## zinc-blende aluminum arsenide (F-43m)
the Wannier-Mott model (on r2SCAN's masses and permittivity) results
remark: by the Wannier-Mott model
calculated exciton binding energy included in the optical gap: 0.02 eV

## Ag2GeSe2S (Cmc2_1), Ni_i defect
the study of a defect (r2SCAN+rVV10, against HSE06's band edges) results
formation energy of the defect with the Fermi level at mid-gap, under growth conditions that favour it: 1.16 eV
ΔEf of the interstitial (EF at mid-gap, μ of the pure element): 0.58 eV

## PbSb2O6-type SrSb2O6 (P-31m)
DFT-HSE06 results
calculated band gap: 4.90 eV
experiment: band gap 5.0 eV (powder, optical)

## ZrCoSi (Pnma)
DFT-r2SCAN results
density: 6.68 g/cm^3
formation energy ΔEcp relative to the most competing phases: -37 meV per atom
E_coh: 5.83 eV/atom
total DOS at the Fermi energy: 0.45 per eV per atom

## KLiSi2O5 (P2_1)
DFT-r2SCAN results
depth of the hole polaron level: 2.77 eV
self-trapping energy of the hole polaron: 1.223 eV

## Ru3Rh7 (C2/m)
DFT-r2SCAN results
bulk modulus B: 298 GPa

## LiCaN (Pnma)
DFT-HSE06 results
calculated lowest direct bandgap: 2.40 eV

## CBTSe (BaCu2SnSe4) (Ama2)
DFT-r2SCAN results
atomic volume: 26.7 Å³/atom
experiment: volume 26.37 Å³/atom (298 K, diffraction)